Calculated properties

crystal, space group, system, measured, theory, remark, result
B7N5As2, "I-4m2, tetragonal", -, -, MACE-MPA-0 (machine-learned potential), doubtful: it relaxed to a cell whose proportions differ from the given one's by over 8%, formation energy -0.5 eV/atom
AlGa2N3, Imm2, -, "AlGa2N3 (alloy, P63mc): band gap 4.09 eV (film, photoluminescence peak)", r2SCAN0, -, calculated band gap 4.8 eV
In4Ni4BiSb3, P-43m, -, -, r2SCAN, -, lowest optical phonon at the zone centre (negative if imaginary) 58.80 cm⁻¹
InGa5As6, "P31m, trigonal", "+3% uniaxial strain along [11-20], other dimensions held", -, r2SCAN+rVV10, -, calculated smallest direct gap 0.352 eV
SrZn5, P6/mmm, -, SrZn5 (Pnma): volume 19.59 Å³/atom (diffraction), r2SCAN-L, -, volume 19 Å³/atom
Ca3SiO5, P-43m, -, Ca3SiO5 (alite): refractive index 1.718 (at 589 nm), G0W0+BSE, -, refractive index at 589 nm with excitons 1.829
ordered Sc2Se0.5S2.5, "Pm, monoclinic", -, -, optB88-vdW, doubtful: it includes the strain energy of another functional's geometry, energy of mixing from Sc2Se3 and Sc2S3 in the P21/m structure 2.971 meV/atom
ordered Cd0.2Zn0.8Se0.4Te0.6, "R3m, rhombohedral", -1% uniaxial strain along [1-100], -, PET-OMat-S (machine-learned potential), -, lowest optical phonon at the zone centre (negative if imaginary) 20.39 cm⁻¹